First-principles data

| Formula | Symmetry | Method | Remark | Result | measured |
|---|---|---|---|---|---|
| ScAgTe2 | P-4m2 | PBEsol | - | formation energy -0.59 eV/atom | - |
| Cu2GeSSe2 | Cmc21 | LDA | doubtful: the gap is so narrow that the bands may be crossed or inverted | theoretical smallest direct gap 0.135 eV | - |
| RuSc5 | C2/m | r2SCAN | - | density 4.067 g/cm³; mean distance to the nearest neighbour 2.811 Å; lattice constant a 11.21 Å; lattice constant b 3.314 Å; lattice constant c 7.709 Å; β of the conventional cell 111.8 ° | - |
| L12 Pt3Fe | - | r2SCAN+SOC | not the ground state | density of states within about 0.2 eV of the Fermi level 0.760 states/eV per atom; largest spin moment on one atom 3.497 μB; largest orbital moment on one atom, in size 0.073 μB | ordered moment = 3.3 μB (for Fe, neutron diffraction) |